Calculated properties

* CdS [R3m, #160]: GGA-PBEsol average volume per atom 24.7 Å3/atom [experiment: CdS (F-43m): volume = 24.81 Å³/atom (diffraction)]
* BaB₂SiSe₆ [P1, #1]: PET-MAD-S 1.6 (machine-learned potential) K_0 39 GPa
* Cu₂Zn₃ [R3̄m, #166]: PET-MAD-S 1.6 (machine-learned potential) ΔE_f -0.11 eV atom⁻¹ [experiment: Cu2Zn3 (phase not stated): formation enthalpy = -0.139 eV/atom (298 K)]
* RePt₈ [I4/mmm, #139]: HSE average volume per atom 15.0 Å3/atom
* BaAgAl₆ [P4/mmm, #123]: HISS+SOC calculated bandgap 0.00 eV
* Ce3CrN [Pm-3m]: r²SCAN DOS within ~0.2 eV of E_F 1.293 states/eV per atom, spin polarization ratio near the Fermi energy 16.25 %, maximum spin magnetic moment on a single atom 4.292 Bohr magnetons
* ordered Mg₀.₂₅Zn₀.₇₅S₀.₅Te₀.₅ [Amm2, #38]: PET-OMAD-S (machine-learned potential) shear modulus (VRH average) 23.81 GPa, Hill Young's modulus E_H 62.36 GPa, ν_VRH 0.310, aggregate compressional wave velocity V_P 4.327 km s⁻¹, isotropic aggregate V_S 2.272 km s⁻¹, elastic Debye temperature θ_D 261.2 K
* Li₃As [Pm3̄n, #223], on the lattice of Li3P: HSE calculated bandgap 1.50 eV
* Rb₂Sc₂F₄BrCl₃ [I4mm, #107]: DD-RSH-CAM calculated bandgap 8.52 eV
* GaAl₂P₂As [P3m1, #156], -1% uniaxial strain along [11-20]: rSCAN calculated bandgap 1.65 eV
* MnPd₂PtO₆ [Cmmm, #65], +1.5% biaxial strain in the (001) plane: MACE-MPA-0 (machine-learned potential) min. optical phonon freq. at Γ (imag. as negative) 111.6 cm^-1
* EuAg3Ga [I4mm]: HSE (remark: doubtful: it relaxed to a cell whose proportions differ from the given one's by over 8%) ΔE_f -0.21 eV atom⁻¹
* LaNiBN [P4/nmm, #129]: r²SCAN ΔE_f -1.07 eV atom⁻¹
* Fe₂Co [P3̄m1, #164], -1.5% biaxial strain in the (0001) plane: r²SCAN net spin moment 2.39 Bohr magnetons per atom
* ordered Mg₀.₅Cd₀.₅GeP₁.₅As₀.₅ [P1, #1], +3% uniaxial strain along [010]: HSE calculated direct band gap 1.800 eV
* MnVCo₆Ga₄ [C2/m, #12]: GAM (remark: doubtful) average volume per atom 12.0 Å3/atom
* NaCl-type InTe, +1.5% shear strain between [001] and [110]: r²SCAN (remark: without LO-TO splitting) highest optical phonon frequency at Γ 82 cm^-1
* NaAgMgSnS₄ [I4̄, #82]: r²SCAN ΔE_f -0.91 eV atom⁻¹
* Cs₂TeBr₄I₂ [I4/mmm, #139]: SCAN calculated direct band gap 2.108 eV
* ZrAlC₂ [P4/mmm, #123]: r²SCAN average volume per atom 11.7 Å3/atom
* CaSiP₂ [I4̄2d, #122]: GGA-PBEsol electron effective mass m* 0.53 m₀
* BeZnTe₂ [R3m, #160]: GGA-PBEsol (remark: without LO-TO splitting) highest optical phonon frequency at Γ 467 cm^-1
* Au₂AgIn₂Sn [P4̄m2, #115], -2.25% biaxial strain in the (001) plane: HSE (remark: without LO-TO splitting) highest optical phonon frequency at Γ 150 cm^-1
* wurtz-stannite Cu₂ZnSiS₄, +1.5% biaxial strain in the (001) plane: PET-MAD-S 1.6 (machine-learned potential) total energy per atom referenced to zero strain 3.966 meV/atom, average in-plane stress (σ_xx + σ_yy)/2 (tensile > 0) 2.323 GPa
* IrCo₇ [Fm3̄m, #225], on the lattice of IrRh7: r²SCAN min. optical phonon freq. at Γ (imag. as negative) 88.14 cm^-1
* PtBr₃I [C2/m, #12]: rVV10 (remark: doubtful: the gap is so narrow that the bands may be inverted) reciprocal of the direction-averaged inverse hole effective mass 0.756 m₀
* Mg7S5SeTe [R3m]: HSE calculated direct band gap 1.743 eV, reciprocal of the direction-averaged inverse hole effective mass 0.332 m₀
* Sr₃Ag₂Cu₂P₄ [P3̄m1, #164]: r²SCAN DOS within ~0.4 eV of E_F 0.383 states/eV per atom
* BaSr₂Cu₃O₆ [C2/m, #12]: MACE-MPA-0 (machine-learned potential) average volume per atom 14.3 Å3/atom
* BaCu [R-3m]: HSE (remark: doubtful: it includes the strain energy of another functional's geometry) ΔE_f -0.07 eV atom⁻¹
* Ni2Si3 [P63/mmc]: GGA-PBEsol volumetric mass density 5.244 g/cm³, nearest-neighbor distance averaged over all atoms 2.304 Å, unit cell dimension a 3.651 Å, cell length c 11.06 Å, ⟨d_NN⟩ (Ni site, 8-fold coordination) 2.344 Å
* V₂ReCuAs₂ [Imma, #74]: LAK DOS within ~0.4 eV of E_F 0.466 states/eV per atom